First-principles data

1. HfCSi2O8 [P3, trigonal]: r2SCAN directional harmonic mean hole mass ⟨1/mh*⟩⁻¹ 2.518 m_0
2. Ti3NiTe6 [R-3, rhombohedral]: AM05 (remark: doubtful: it includes the strain energy of another functional's geometry) heat of formation -0.61 eV atom⁻¹
3. BaNi2Si [R3m, rhombohedral]: r2SCAN+rVV10 D(E) averaged from about 0.2 eV below to about 0.2 eV above EF 0.788 states/eV per atom
4. HfTaGe [P4/nmm, tetragonal], P = 7.5 GPa: HSE06 D(E) averaged from about 0.2 eV below to about 0.2 eV above EF 0.282 states/eV per atom
5. CoMnVS4 [Cm, monoclinic], ↑↑ spin arrangement: AM05 maximum spin magnetic moment on a single atom 1.242 Bohr magnetons
6. Ga2TeSe [P-3m1, trigonal], P-3m1 ordered phase, 17% dissimilar pairs: HSE06+D3 volume per atom 28.0 Å³/atom
7. BaIn2SnO6 [R-3, rhombohedral], fixed SrIn2SnO6 cell: PBEsol CBM effective mass 0.34 m_0
8. YAuSi [P63/mmc]: PBEsol density 8.666 g/cm3, average nearest-neighbor distance 2.671 angstrom, unit cell dimension a 4.240 angstrom, cell parameter along the c axis 7.729 angstrom, average nearest-neighbor distance at the 3-coordinate Au site 2.448 angstrom
9. Al5SiTe4 [I4/m, tetragonal]: r2SCAN volume per atom 23.4 Å³/atom
10. W7Si [Fmmm]: MACE-MPA-0 (machine-learned potential) heat of formation 0.10 eV atom⁻¹
11. Na5BiO5 [C2/m]: SevenNet-0 (machine-learned potential) heat of formation -1.40 eV atom⁻¹
12. CaCuO2 [P21/m, monoclinic], P = 2 GPa: PBEsol D(E) averaged from about 0.2 eV below to about 0.2 eV above EF 0.247 states/eV per atom
13. Ag5Al2 [C2/c, monoclinic]: AM05 D(E) averaged from about 0.4 eV below to about 0.4 eV above EF 0.269 states/eV per atom
14. NbIr2Co [Ama2, orthorhombic], fixed WIr2Co cell: SevenNet-0 (machine-learned potential) bulk elastic modulus 318 GPa
15. Ti6CoGa2 [P-62m, hexagonal]: r2SCAN heat of formation -0.38 eV atom⁻¹
16. C10H14N4NiO10 [P-1, triclinic], P = 6 GPa: HSEsol net magnetic moment μ 0.05 μB per atom
17. Au2CuIn4 [R-3m, rhombohedral]: WC D(E) averaged from about 0.2 eV below to about 0.2 eV above EF 0.387 states/eV per atom
18. NaUS4 [R-3m, rhombohedral]: PBEsol volume per atom 21.9 Å³/atom
19. CdTiGa2 [P4/mmm, tetragonal]: optB88-vdW volume per atom 17.1 Å³/atom
20. C8H7SbO2 [P21, monoclinic]: rVV10 frequency of the lowest Γ-point optical mode (negative values denote imaginary frequencies) 22.57 cm^-1
21. cinnabar-type mercury selenide: HSE06+D3(BJ) CBM effective mass 0.47 m_0; vs experiment: HgSe (F-43m): electron mass 0.03 m_e (density-of-states)
22. tetragonal strontium molybdate: MACE-MPA-0 (machine-learned potential) volume per atom 15.4 Å³/atom; vs experiment: volume 14.55 Å³/atom (diffraction)
23. GaB3N2P2, freestanding sheet, ΔL/L0 = +2% along the in-plane direction orthogonal to a shortest lattice vector, other dimensions clamped: r2SCAN ΔE vs. the undeformed cell 4.877 meV/atom, 2D uniaxial stress σ (positive in tension) 3.922 N/m
24. monoclinic Y2O3 [C2/m]: MS1 theoretical band gap 4.56 eV; vs experiment: Y2O3 (Ia-3): band gap 5.6 eV (approximate)